First-principles data

Task: estimate the DFT (LDA) result for InGa₂AlAs₄ (Cm, #8).
Answer: volume 23.8 Å³ per atom

Q: What does DFT (PBEsol) give for PbFCl-type ZrOS (uniaxial [110] strain of -2%)?
A: The volume is 13.3 Å³ per atom.
In the lab, unstrained ZrOS (P213) shows a volume of 15.40 Å³/atom (diffraction).

Q: What does PBE+rVV10L give for NiTa2 (Fm-3m)?
A: The volume is 17.4 Å³ per atom.
When NiTa2 (I4/mcm) is measured, the volume is 15.69 Å³/atom (diffraction).

Q: What does DFT (PBE) give for Ti₂VCN₂ (Imm2, #44)?
A: The volume is 9.5 Å³ per atom.